1. Ga2BiSe4 in P4/nnc, neutral Bi vacancy, 28-atom cell: optB86b-vdW M_tot per cell 0.918 Bohr magnetons, highest spin magnetic moment among all atomic sites 0.093 Bohr magnetons
2. trigonal BaSr2Ti3O9 (barium strontium titanium oxide) in P-3m1: DFT-LDA formation energy from the elements -3.55 eV per atom
3. orthorhombic platinum monosilicide(001) surface in Pnma, film 11.8 angstroms in thickness: DFT (PBEsol) electronic density of states near the Fermi level (within about 0.2 eV) 0.275 states/eV per atom
4. monoclinic ZrTaNb4N6 (zirconium tantalum niobium nitride) in Cm: r2SCAN meta-GGA mean interatomic distance between tantalum and its 6 nearest neighbouring atoms 2.245 Å, mean interatomic distance between zirconium and its 6 nearest neighbouring atoms 2.262 Å
5. monoclinic Ge2Si3 in C2/m, Co at the Si position (CoSi) (site 2 of 3), 8.33% Co doping: r2SCAN meta-GGA computed energy gap between occupied and unoccupied states 0.000 eV
6. MoReS4 (molybdenum rhenium sulfide), sheet, in-plane strain ε_xx = ε_yy = +1.6%: r2SCAN meta-GGA electronic density of states near the Fermi level (within about 0.4 eV) 0.424 states/eV per atom
7. trigonal intermetallic TaCo2Cu(11-20) surface in P3m1, film 5.3 angstroms in thickness: DFT (PBEsol) mean nearest-neighbour distance 2.395 Å, film thickness (nucleus to nucleus) 4.122 Å, minimum atomic pair distance r_min 2.298 Å
8. hexagonal NbWS2Se2 in P-6m2, neutral antisite W on the Nb sublattice (WNb), 24-atom host supercell: PBE+D3(BJ) (remark: doubtful) electronic density of states near the Fermi level (within about 0.4 eV) 0.317 states/eV per atom
9. orthorhombic intermetallic CoNiCuAl3(010) surface in Amm2, film 6.1 angstroms in thickness: DFT (PBEsol) E_surf 1.69 J/m²
10. titanium(IV) oxide-II(001) surface in Pbcn, film 9.8 angstroms in thickness: LDA+U E_vac − E_CBM 4.25 eV [experiment: TiO2 (phase not stated): electron affinity 4.1 eV (from conduction band minimum versus vacuum)]
11. monoclinic NbSnSe2S2 in P2/m: DFT (PBE) (remark: doubtful: it includes the strain energy of another functional's geometry) energy relative to the composition-weighted average of NbSnS4 and NbSnSe4 in their P2/m forms -3.700 meV/atom
12. InGaAsSb in R3m, Si substituting for Ga, 1 in 7: DFT (PBEsol) energy of substitution 1.14 eV
13. trigonal HfMoSi2C4 in P3m1: DFT-LDA electronic density of states near the Fermi level (within about 0.4 eV) 0.284 states/eV per atom
14. RuNiSi2 in Pmn21: MACE-MPA-0 (machine-learned potential) (remark: without LO-TO splitting) ω_max(Γ) 424 cm^-1
15. monoclinic Sn3PtSe8 (tin platinum selenide) in P2/m, neutral Li interstitial defect (Li(i)), vs. pure elements, 24 atoms/cell: r2SCAN+D3(BJ) formation enthalpy -1.57 eV
16. orthorhombic In3PAsSb(010) surface in Imm2, film 4.4 angstroms in thickness: r2SCAN meta-GGA valence band maximum below the vacuum level 4.97 eV
17. rhombohedral RbCd4As3 (rubidium cadmium arsenide) in R-3m: DFT (PBEsol) mean atomic volume 26.4 Å³/atom [experiment: volume 26.70 Å³/atom (200 K, diffraction)]
18. orthorhombic intermetallic TaWMo2 in Cmm2: DFT-LDA (remark: doubtful: it includes the strain energy of another functional's geometry) formation energy from the elements -0.05 eV per atom
19. trigonal K2Pb2Si2O7(10-10) surface in P-3, film 14.9 angstroms in thickness: r2SCAN meta-GGA (remark: doubtful: it includes the strain energy of another functional's geometry) E_surf 0.57 J/m²
20. B3 titanium(IV) carbide(110) surface, film 8.3 angstroms in thickness: r2SCAN meta-GGA valence band maximum below the vacuum level 3.54 eV
21. tetragonal chromium disulfide (CrS2) in I-42d, (110) slab, film 5.4 angstroms in thickness: DFT (PBE) valence band maximum below the vacuum level 5.75 eV
22. zinc-blende gallium monophosphide(110) surface in F-43m, film 3.8 angstroms in thickness: PBE+D3 (remark: doubtful: it includes the strain energy of another functional's geometry) E_surf 0.77 J/m² [experiment: surface energy 1.9 J/m² (zinc-blende, (110) face)]
23. intermetallic Rb3Bi, (0001) film, ≈12 Å thick, Rb → K substitution at the outermost Rb sites: DFT (PBE) valence band maximum below the vacuum level 2.41 eV
24. trigonal Ge3Si in P3m1, P at the Ge position (PGe) (site 5 of 9), sublattice concentration 1/27: DFT (PBE) (remark: doubtful: it includes the strain energy of another functional's geometry) energy of substitution 0.34 eV
25. orthorhombic CdMnZnTe3 (cadmium manganese zinc telluride) in Imm2, (010) slab, film 8.8 angstroms in thickness: PW91+U highest spin magnetic moment among all atomic sites 4.555 Bohr magnetons
26. monoclinic GeSiO4 in C2: RPBE computed band gap E_g 4.59 eV
27. monoclinic TaNb2C3 (tantalum niobium carbide) in P2/m: DFT (PBEsol) electronic density of states near the Fermi level (within about 0.4 eV) 0.341 states/eV per atom
28. rhombohedral Al5As4Sb in R3m: DFT (PBEsol) unit cell dimension a 4.087 Å, c 50.08 Å
29. cubic intermetallic TiCo(110) surface in Pm-3m, film 12.5 angstroms in thickness: optB88-vdW (remark: doubtful) electronic density of states near the Fermi level (within about 0.2 eV) 0.948 states/eV per atom
30. B2 iron rhodium: WC electronic density of states near the Fermi level (within about 0.2 eV) 1.017 states/eV per atom, ⟨v_F⟩ 3.089 10⁵ m/s, DOS spin polarization near E_F -72.71 %, highest spin magnetic moment among all atomic sites 3.158 Bohr magnetons [experiment: ordered moment 3.2 μB (CsCl type, for Fe, ferromagnetic phase, neutron diffraction)]
31. orthorhombic KY2CuS4 (potassium yttrium copper sulfide) in Cmcm, Pb at the Cu position (PbCu), sublattice concentration 1/4: DFT (PBE) computed max. energy gap near E_F 0.709 eV, computed energy gap between occupied and unoccupied states 0.000 eV
32. monoclinic Y2Ga2AlN5 (yttrium gallium aluminum nitride) in Cm: DFT (PBEsol) ρ 5.776 g/cm³, mean nearest-neighbour distance 2.010 Å, unit cell dimension a 9.659 Å, b lattice parameter 4.561 Å, c 6.696 Å, conventional unit-cell parameter β 126.2 deg